Crystal; Symmetry; Method; Result; observed
cubic GaAl₃As₄; No. 215; fully quasi-harmonic phonons in HSE06 (with r2SCAN's k-mesh correction); directionally averaged coefficient of linear thermal expansion at 300 K from HSE06 within the full quasiharmonic approximation 4.7 10⁻⁶/K; -
rhombohedral SbSiTe₃; No. 148; fully quasi-harmonic phonons in HSE06+D3 (with r2SCAN's k-mesh correction); directionally averaged coefficient of linear thermal expansion at 300 K from HSE06 within the full quasiharmonic approximation 11.5 10⁻⁶/K; -
trigonal ZrAl₄C₄; No. 164; HSE06; "directionally averaged coefficient of linear thermal expansion at 300 K from HSE06 within the full quasiharmonic approximation 6.2 10⁻⁶/K; absolute ratio of negative- to positive-Grüneisen mode contributions to thermal expansion at 300 K (HSE06) 0.00 %"; -
orthorhombic SrNb₂O₄; No. 57; fully quasi-harmonic phonons in HSE06 (with r2SCAN's k-mesh correction); directionally averaged coefficient of linear thermal expansion at 300 K from HSE06 within the full quasiharmonic approximation 6.2 10⁻⁶/K; -
red zinc diphosphide; -; fully quasi-harmonic phonons in HSE06 (with r2SCAN's k-mesh correction); directionally averaged coefficient of linear thermal expansion at 300 K from HSE06 within the full quasiharmonic approximation 7.0 10⁻⁶/K; -
MgHgTe2; I-42d; fully quasi-harmonic phonons in HSE06 (with r2SCAN's k-mesh correction); directionally averaged coefficient of linear thermal expansion at 300 K from HSE06 within the full quasiharmonic approximation 7.1 10⁻⁶/K; -
double perovskite Ca₂InTaO₆; -; fully quasi-harmonic phonons in HSE06 (with r2SCAN's k-mesh correction); directionally averaged coefficient of linear thermal expansion at 300 K from HSE06 within the full quasiharmonic approximation 8.8 10⁻⁶/K; -
La4Bi3; I-43d; HSE06; "directionally averaged coefficient of linear thermal expansion at 300 K from HSE06 within the full quasiharmonic approximation 11.2 10⁻⁶/K; absolute ratio of negative- to positive-Grüneisen mode contributions to thermal expansion at 300 K (HSE06) 0.00 %"; -
orthorhombic La₃AlO₆; No. 36; fully quasi-harmonic phonons in HSE06 (with r2SCAN's k-mesh correction); directionally averaged coefficient of linear thermal expansion at 300 K from HSE06 within the full quasiharmonic approximation 10.6 10⁻⁶/K; -
B3 magnesium telluride; -; fully quasi-harmonic phonons in HSE06 (with r2SCAN's k-mesh correction); directionally averaged coefficient of linear thermal expansion at 300 K from HSE06 within the full quasiharmonic approximation 6.0 10⁻⁶/K; -
monoclinic Mg₃SeS₂; No. 9; fully quasi-harmonic phonons in HSE06 (with r2SCAN's k-mesh correction); directionally averaged coefficient of linear thermal expansion at 300 K from HSE06 within the full quasiharmonic approximation 5.8 10⁻⁶/K; -
zinc-blende AlAs; F-43m; fully quasi-harmonic phonons in HSE06 (with r2SCAN's k-mesh correction); directionally averaged coefficient of linear thermal expansion at 300 K from HSE06 within the full quasiharmonic approximation 4.1 10⁻⁶/K; linear thermal expansion coefficient 5.2 10⁻⁶/K (300 K)
tetragonal NiCu₂Zn; No. 123; fully quasi-harmonic phonons in HSE06 (with r2SCAN's k-mesh correction); directionally averaged coefficient of linear thermal expansion at 300 K from HSE06 within the full quasiharmonic approximation 17.6 10⁻⁶/K; -
FeB-type hafnium monosilicide; -; fully quasi-harmonic phonons in HSE06 (with r2SCAN's k-mesh correction); directionally averaged coefficient of linear thermal expansion at 300 K from HSE06 within the full quasiharmonic approximation 7.5 10⁻⁶/K; -
triclinic Ca₂PbSi₃O₉; No. 2; fully quasi-harmonic phonons in HSE06 (with r2SCAN's k-mesh correction); directionally averaged coefficient of linear thermal expansion at 300 K from HSE06 within the full quasiharmonic approximation 8.9 10⁻⁶/K; -
hexagonal Ba₃CrN₃; No. 176; fully quasi-harmonic phonons in HSE06 (with r2SCAN's k-mesh correction); directionally averaged coefficient of linear thermal expansion at 300 K from HSE06 within the full quasiharmonic approximation 14.5 10⁻⁶/K; -
orthorhombic La₂RuRh₄B₄; No. 69; fully quasi-harmonic phonons in HSE06 (with r2SCAN's k-mesh correction); directionally averaged coefficient of linear thermal expansion at 300 K from HSE06 within the full quasiharmonic approximation 7.3 10⁻⁶/K; -
FeSi-type cobalt monosilicide; -; fully quasi-harmonic phonons in HSE06 (with r2SCAN's k-mesh correction); directionally averaged coefficient of linear thermal expansion at 300 K from HSE06 within the full quasiharmonic approximation 9.0 10⁻⁶/K; linear thermal expansion coefficient 10.4 10⁻⁶/K (300 K, dilatometry)
monoclinic Lu₂WO₆; No. 13; fully quasi-harmonic phonons in HSE06 (with r2SCAN's k-mesh correction); directionally averaged coefficient of linear thermal expansion at 300 K from HSE06 within the full quasiharmonic approximation 8.1 10⁻⁶/K; -
orthorhombic PbGa₂O₄; No. 40; fully quasi-harmonic phonons in HSE06 (with r2SCAN's k-mesh correction); directionally averaged coefficient of linear thermal expansion at 300 K from HSE06 within the full quasiharmonic approximation 6.5 10⁻⁶/K; -
CaPdAlSi2; I-4m2; fully quasi-harmonic phonons in HSE06 (with r2SCAN's k-mesh correction); directionally averaged coefficient of linear thermal expansion at 300 K from HSE06 within the full quasiharmonic approximation 15.5 10⁻⁶/K; -
rhombohedral MgHfO₃ (magnesium hafnate); No. 148; fully quasi-harmonic phonons in HSE06 (with r2SCAN's k-mesh correction); directionally averaged coefficient of linear thermal expansion at 300 K from HSE06 within the full quasiharmonic approximation 8.3 10⁻⁶/K; -
orthorhombic dicalcium silicide; -; fully quasi-harmonic phonons in HSE06 (with r2SCAN's k-mesh correction); directionally averaged coefficient of linear thermal expansion at 300 K from HSE06 within the full quasiharmonic approximation 16.0 10⁻⁶/K; -
cubic Nb₃Rh; No. 223; fully quasi-harmonic phonons in HSE06 (with r2SCAN's k-mesh correction); directionally averaged coefficient of linear thermal expansion at 300 K from HSE06 within the full quasiharmonic approximation 5.5 10⁻⁶/K; -
trigonal Sc₃SeS₂; No. 164; fully quasi-harmonic phonons in HSE06 (with r2SCAN's k-mesh correction); directionally averaged coefficient of linear thermal expansion at 300 K from HSE06 within the full quasiharmonic approximation 15.9 10⁻⁶/K; -
tetragonal Sc₂NiGa₈; No. 123; fully quasi-harmonic phonons in HSE06 (with r2SCAN's k-mesh correction); directionally averaged coefficient of linear thermal expansion at 300 K from HSE06 within the full quasiharmonic approximation 18.6 10⁻⁶/K; -
cubic Mg₃ZnSe₄; No. 215; fully quasi-harmonic phonons in HSE06 (with r2SCAN's k-mesh correction); directionally averaged coefficient of linear thermal expansion at 300 K from HSE06 within the full quasiharmonic approximation 6.7 10⁻⁶/K; -